Calculated properties

NbScO4 (C2/m, No. 12); HSE06; computed largest gap near EF 4.902 eV; computed E_gap (HOMO-LUMO) 4.902 eV [experiment: NbScO4 (P2/c): optical gap = 4.8 eV (from a fit with excitons, not a Tauc plot, at room temperature, by diffuse reflectance, on a powder)]
TlLi2AsS4 (I-42m, No. 121); PBEsol; softest optical mode frequency at q = 0 (negative if unstable) 49.64 cm-1
Cr9W3Mo (R3m, No. 160); HSE06; V/N 12.7 Å³/atom
ZrHf3S7Se (P3m1, No. 156), Hf-site Sn (Sn(Hf)) (site 2 of 3), 1-in-12 replacement; HSE06+D3(BJ); energy of substitution 4.10 eV
In8AlGaP4Sb6 (C2); OFR2 (remark: doubtful: it includes the strain energy of another functional's geometry); mixing energy relative to In4AlP2Sb3 and In4GaP2Sb3 in the Imm2 structure 0.456 meV per atom
CoSn2 (I4/mcm), Sc substituting for Co, 1 in 8; r2SCAN; density of states within about 0.4 eV of the Fermi energy 0.575 states/eV per atom
LuSeO3F (P21/m, No. 11), O-site Br (Br(O)) (3-fold site), 1-in-12 replacement; HSE06 (remark: doubtful: differences from other cells or methods may come from unequal k-meshes, smearings or other settings); highest spin magnetic moment among all atomic sites 0.180 μ_B
Sn2GeSSe5 (P3m1, No. 156); HISS; computed largest gap near EF 0.783 eV; computed E_gap (HOMO-LUMO) 0.783 eV
V2Sr2O7 (C2/m, No. 12); r2SCAN (remark: doubtful); average electron effective mass 2.34 m0
SrMg8Ir4 (I4/mmm), neutral Mg-on-Ir antisite, 52-atom cell, from the pure elements; HSE06 (remark: doubtful: it includes the strain energy of another functional's geometry); E_form 0.59 eV
ordered Cd0.5Zn0.5O (Cm, No. 8), Cd-site In (In(Cd)) (site 4 of 4), 1-in-8 replacement; HSE06; energy of substitution -0.52 eV
Sn2Ta(0001) surface (P6222, No. 180), 9.8 Å thick film; HSE06; density of states within about 0.2 eV of the Fermi energy 0.754 states/eV per atom